DFT results

HSE06@PBE gives a (0001)-oriented alpha-quartz silica surface in P3$_{2}$21 (t$_{film}$ = 5.5 Å) a calculated band gap of 5.42 eV. When SiO2 (P3221) is measured, the optical gap is 8.5 eV (the onset of absorption, not the exciton's peak, at 80 K, by optical absorption, on a single crystal).